First-principles data

## IrSb [P63/mmc]
PBEsol results
cell volume per atom: 19.3 Å3/atom

## N2ThY [P4/mmm]
r2SCAN results
cell volume per atom: 16.1 Å3/atom

## alpha-zinc diphosphide
r2SCAN results
cell volume per atom: 19.6 Å3/atom
lab value: volume 19.99 Å³/atom (diffraction)

## BrDyF2 [R-3m]
HSE06+D3 results
cell volume per atom: 16.9 Å3/atom

## CCoTm [P42/mmc]
r2SCAN+rVV10 results
cell volume per atom: 14.4 Å3/atom

## Cr4GaSe8 [F-43m]
r2SCAN results
cell volume per atom: 21.7 Å3/atom

## MgTc [Pm-3m]
LDA results
cell volume per atom: 15.0 Å3/atom

## C3Ti2W2 [R-3m]
r2SCAN results
cell volume per atom: 11.1 Å3/atom

## Ti3MnFe2Co2 [R-3m]
r2SCAN results
cell volume per atom: 12.7 Å3/atom

## Rb2S7Sb4 [P21/c]
HSEsol results
cell volume per atom: 28.0 Å3/atom
lab value: volume 28.39 Å³/atom (diffraction)

## AsNiTa2 [P21/m]
r2SCAN+rVV10 results
cell volume per atom: 15.0 Å3/atom

## InNb2Ta [Cmmm]
r2SCAN results
cell volume per atom: 18.9 Å3/atom

## β-aluminium titanate [Cmcm]
HSE06 results
cell volume per atom: 10.1 Å3/atom

## Na3WO3F3 [R3]
HSE06 results
cell volume per atom: 13.5 Å3/atom

## Rb2S3Si [C2/m]
r2SCAN results
cell volume per atom: 30.0 Å3/atom
lab value: volume 29.48 Å³/atom (296 K, diffraction)

## CuIr2Si3Sr2 [Amm2]
r2SCAN results
cell volume per atom: 18.9 Å3/atom

## Li7In2 [P-3m1]
r2SCAN results
cell volume per atom: 18.4 Å3/atom

## NiSc [Pm-3m]
r2SCAN results
cell volume per atom: 15.6 Å3/atom
lab value: volume 15.94 Å³/atom (diffraction)

## Zr3Mn4Ge4 [Immm]
r2SCAN results
cell volume per atom: 16.7 Å3/atom

## Sr5Ta4O15 [P-3c1]
r2SCAN results
cell volume per atom: 13.3 Å3/atom

## In2PaPd9 [P4/mmm]
r2SCAN results
cell volume per atom: 16.5 Å3/atom

## InNiSc [Pmma]
r2SCAN results
cell volume per atom: 17.8 Å3/atom

## Hf3GeC2 [P63/mmc]
r2SCAN results
cell volume per atom: 14.7 Å3/atom

## Al2Zn [P-3m1]
r2SCAN+D4 results
cell volume per atom: 15.3 Å3/atom